Computed values

With rSCAN, we obtain for Pb2Ag2SeTeF2 [P4mm, tetragonal] (remark: doubtful: it includes the strain energy of another functional's geometry) an enthalpy of formation of -1.12 eV atom⁻¹.

With r²SCAN, we obtain for Cs3Au2Cl [P4/mmm] a mean high-frequency relative permittivity of 4.135, a long-wavelength index of refraction (isotropic average) of 2.034 and an optical birefringence (extraordinary minus ordinary) of -0.116.

With WC, we obtain for CdAlSbTe [R3m] a computed band gap of 0.85 eV.

With r²SCAN, we obtain for MgCd4Te5 [I-4m2] an enthalpy of formation of -0.66 eV atom⁻¹.

With BEEF-vdW, we obtain for Ba2CaZn [Cmm2, orthorhombic] a cell volume per atom of 43.2 A^3/atom.

With PET-MAD-S 1.6 (machine-learned potential), we obtain for InGaN2 [Pmc21] an orientation-averaged phonon thermal conductivity at 300 K of 67.77 W m-1 K-1 and an average lattice thermal conductivity of the isotopically pure crystal at 300 K of 70.80 W m-1 K-1.

With LDA, we obtain for SnHfO3 [P21/m, monoclinic] (remark: doubtful: it includes the strain energy of another functional's geometry) an enthalpy of formation of -2.95 eV atom⁻¹.

With LAK, we obtain for AuGaTe2 [I-42d] an enthalpy of formation of -0.33 eV atom⁻¹.

With r²SCAN, we obtain for Ti2TaNbGe2 [P-4m2] an enthalpy of formation of -0.52 eV atom⁻¹.

With GAM, we obtain for Ca3NF3 [P21/m, monoclinic] a mean high-frequency relative permittivity of 3.272 and a long-wavelength index of refraction (isotropic average) of 1.809.

Calculations on MoNb5N6 [P-62m] with HSE06 yield a computed band gap of 0.00 eV.

Calculations on silicon carbide [Imm2, orthorhombic] with PBEsol yield a lowest zone-center optical phonon frequency (negative if imaginary) of 303.0 cm^-1.

Calculations on ordered Cd0.25Hg0.5Zn0.25Te [P-4m2, tetragonal] with r²SCAN yield a harmonic mean of the directional hole effective masses of 0.083 m_e.

With PBEsol, we obtain for CaAg2Ge2 [I4/mmm, tetragonal] (-1% [110] uniaxial strain) a cell volume per atom of 19.8 A^3/atom. In the lab, unstrained CaAg2Ge2 (I4/mmm) shows a volume of 20.49 Å³/atom (diffraction).

With HISS, we obtain for CaZnSi [I41md, tetragonal] an electronic DOS in a window of about ±0.2 eV centered on the Fermi energy of 0.276 states/eV per atom, a polycrystalline shear modulus in the Voigt-Reuss-Hill approximation of 37.52 GPa, an E_Hill of 93.18 GPa, an elastic stiffness coefficient c11 of 95.47 GPa, an elastic stiffness coefficient c12 of 45.62 GPa and an elastic stiffness coefficient c13 of 23.98 GPa.

With PBEsol, we obtain for ordered Ba1.5Sr0.5SiS4 [C2, monoclinic] (remark: without LO-TO splitting) a highest phonon wavenumber at q = 0 (without LO–TO splitting) of 519 cm^-1.